## Cs₃Mo₂Br₉ (P6₃/mmc)
r²SCAN+U+rVV10 results
average volume per atom: 33.5 Å³/atom
observed: volume = 33.06 Å³/atom (diffraction)

## In₅SnSb₃Te (P1)
r²SCAN+rVV10 results
average volume per atom: 35.1 Å³/atom